Simulation summary

According to PET-MAD-S 1.6 (machine-learned potential), ScIn4AlN6 [Cm] has a bulk modulus B_0 of 145 GPa.

According to HSE06@PBE, GaBiAl2O6 [Pm] has a calculated VBM–CBM gap of 3.43 eV.

According to r2SCAN+rVV10, Ni2In3 [P-3m1] ((0001) plane strained biaxially by +2%, remaining dimensions unchanged) has a D(E) averaged from about 0.2 eV below to about 0.2 eV above E_F of 0.357 states/eV per atom.

At the GLLB-SC level, ScGe2SbS5 [P3m1] shows a reciprocal of the direction-averaged inverse hole effective mass of 1.056 m_0.

At the DFT (r2SCAN) level, Mg10TlIn [C2] ((001) plane strained biaxially by -3.6%) shows a D(E) averaged from about 0.4 eV below to about 0.4 eV above E_F of 0.357 states/eV per atom and a half-trace of the in-plane stress tensor (compression negative) of -2.285 GPa.

According to DFT (PBEsol), t-tellurium (remark: without LO-TO splitting) has a top zone-centre optical mode of 126 cm⁻¹. In experiments on it, the highest zone-centre phonon is 142 cm⁻¹ (crystalline tellurium, Raman scattering).

According to GFN1-xTB (tight binding), SiGe [P3m1] has a bulk modulus B_0 of 77 GPa.

At the DFT (LDA) level, Zn2NCl [P3m1] ((0001) plane strained biaxially by +1%) shows a volume per atom of 15.9 Å³ per atom.

At the DFT (LDA) level, Ca2TiCrO6 [P4/mmm] shows a D(E) averaged from about 0.2 eV below to about 0.2 eV above E_F of 0.309 states/eV per atom, a DOS spin polarization near E_F of 89.54 % and a largest atomic spin magnetic moment of 1.646 Bohr magnetons.

According to DFT (PBEsol), Y3Ni6Si2 [Im-3m] (-1.2% [111] uniaxial strain) (remark: doubtful: the average over energy may be far from the value at the Fermi level itself, and can even change the other way) has a D(E) averaged from about 0.4 eV below to about 0.4 eV above E_F of 0.772 states/eV per atom.

According to DFT (PBE), a two-dimensional (2D) nanosheet of Bi2Sb2Te3Se3 (ε_biax = +1.6% in plane) has an EA of 5.03 eV.

At the DFT (PBE) level, zirconium silicate [P21] shows a volume per atom of 17.6 Å³ per atom. In experiments on ZrSiO4 (I41/amd), the volume is 10.90 Å³/atom (diffraction).